{"formula": "Y3LuSi6N8O6", "sg": "Cm", "xc": "MACE-MPA-0 (machine-learned potential)", "bulk modulus B0 [GPa]": 168}
{"formula": "ordered BeS0.8Te0.2", "sg": "No. 119", "xc": "PET-MAD-S 1.6 (machine-learned potential)", "bulk modulus B0 [GPa]": 87}
{"formula": "B1 cadmium(II) oxide", "experiment": "bulk modulus 150 GPa (powder, high-pressure X-ray diffraction)", "xc": "AM05", "bulk modulus B0 [GPa]": 139}
{"formula": "ordered Mg0.8Zn0.2O", "sg": "No. 166", "xc": "SevenNet-l3i5+D3(BJ) (machine-learned potential)", "bulk modulus B0 [GPa]": 154}
{"formula": "beta-tin(IV) nitride", "experiment": "Sn3N4 (Fd-3m): bulk modulus 158 GPa (powder, high-pressure X-ray diffraction in argon)", "xc": "PET-MAD-S 1.6 (machine-learned potential)", "bulk modulus B0 [GPa]": 116}
{"formula": "SnGeSiN4", "sg": "Pm", "xc": "SevenNet-l3i5 (machine-learned potential)", "bulk modulus B0 [GPa]": 119}
{"formula": "aluminum antimonide", "experiment": "bulk modulus 58.2 GPa (zincblende)", "xc": "DFT-PBEsol", "bulk modulus B0 [GPa]": 54}
{"formula": "NiCu4", "sg": "No. 166", "xc": "MACE-MPA-0 (machine-learned potential)", "bulk modulus B0 [GPa]": 142}
{"formula": "Mg3GaC", "sg": "No. 221", "xc": "DFT-PBE", "bulk modulus B0 [GPa]": 63}
{"formula": "lithium zinc phosphate", "sg": "No. 82", "xc": "PET-OMat-S (machine-learned potential)", "bulk modulus B0 [GPa]": 62}
{"formula": "Hf5SiN8", "sg": "No. 166", "xc": "MACE-MPA-0+D3(BJ) (machine-learned potential)", "bulk modulus B0 [GPa]": 217}
{"formula": "alpha-tin", "experiment": "bulk modulus 42.5 GPa (semiconducting form)", "xc": "DFT-PBE", "bulk modulus B0 [GPa]": 36}